With r2SCAN+rVV10, we obtain for Tl2TiBr6 in #87 a magnetic moment per atom of 0.00 μB/atom. With an optimally tuned hybrid (PBE-based), we obtain for Sr2Ti3O8 in C2/m a tuned SR EXX fraction of 22.9 % and a spread of the Wannier function used for tuning of 1.21 Å². Calculations on CrCoBe4 in #216 with r2SCAN meta-GGA yield an atomic volume of 8.8 Å3/atom. With r2SCAN meta-GGA, we obtain for Zr15O2 in #147 an atomic volume of 21.0 Å3/atom. Measurements on Cs3As (P63cm) find a volume of 46.77 Å³/atom (293 K, diffraction). With r2SCAN meta-GGA, we obtain for Cs3As (tricesium arsenide) in #225 an atomic volume of 43.3 Å3/atom. With r2SCAN+rVV10, we obtain for NbSiSe4I4 in P-1 an enthalpy of formation of -0.47 eV per atom. Calculations on Th2O2Se in #164 with r2SCAN meta-GGA yield an enthalpy of formation of -3.15 eV per atom. With r2SCAN+U, we obtain for Rb4Ni3F12 in P2/m an enthalpy of formation of -2.50 eV per atom. Calculations on La2Co3Ge5 in #72 (NSP calculation) with GGA-PBE yield an enthalpy of formation of -0.58 eV per atom. Experiment gives Sb2O3 (Fd-3m) a volume of 17.17 Å³/atom (diffraction). Calculations on Sb2O3 in P21/m with r2SCAN+rVV10 yield an atomic volume of 17.8 Å3/atom. Calculations on NaAlSe2 in #122 with r2SCAN meta-GGA yield a theoretical minimum direct band gap of 3.36 eV. With G₀W₀@r2SCAN, we obtain for Nd2MgSnO6 in #14 (remark: 4f levels left out) a minimum direct band gap E_g (G0W0 on r2SCAN) of 6.56 eV and a minimum direct gap minus fundamental gap from G0W0 on top of r2SCAN of 0.08 eV. With r2SCAN+U, we obtain for BeNi2F9 in #1 an enthalpy of formation of -2.03 eV per atom. Calculations on ordered K1.25Na0.75O in #121 with HSE06 hybrid DFT yield a theoretical minimum direct band gap of 3.23 eV. In experiments on TaSbO4 (Pna21), the band gap is 3.7 eV (powder, diffuse reflectance). Calculations on TaSbO4 in #15 with HSE06 hybrid DFT yield a theoretical band-gap energy of 3.44 eV. With r2SCAN meta-GGA, we obtain for Zr3Os3Ge2B in #189 a theoretical band-gap energy of 0.00 eV. Calculations on KRuWO6 in #216 with r2SCAN meta-GGA yield a theoretical band-gap energy of 0.00 eV. Calculations on demicheleite-(Cl) (bismuth thiochloride) with rev-vdW-DF2 yield a magnetic moment per atom of 0.00 μB/atom. Calculations on AgNbSe2 in #194 with GGA-PBE yield an enthalpy of formation of -0.60 eV per atom. Calculations on Cs2LiF3 in #63 with r2SCAN0 yield a theoretical minimum direct band gap of 8.79 eV, a crystal density of 4.31 g/cm3 and a formation energy ΔE_cp relative to the most competing phases of 22 meV per atom. With HSE06 hybrid DFT, we obtain for CsCl-type CsF in Pm-3m a magnetic moment per atom of 0.00 μB/atom. With the learned potential PET-MAD, at its own relaxed structure and not DFT's, we obtain for Ac2RhBi2 in Pn-3m an equilibrium volume predicted by a machine-learned interatomic potential of 34.36 Å3/atom, an E_f (MLIP energies, MLIP-relaxed geometries) of -0.902 eV per atom and a formation energy with respect to competing phases, with relaxations and energies from the same ML interatomic potential of 85 meV per atom. With r2SCAN meta-GGA, we obtain for Zn2Mn7S9 in #156 a crystal density of 3.54 g/cm3, a formation energy ΔE_cp relative to the most competing phases of 9 meV per atom and an E_coh of 3.98 eV per atom. Calculations on Ba2Mn2SbAs3 in Imm2 with r2SCAN meta-GGA yield a crystal density of 5.64 g/cm3, a formation energy ΔE_cp relative to the most competing phases of 11 meV per atom and an E_coh of 3.67 eV per atom.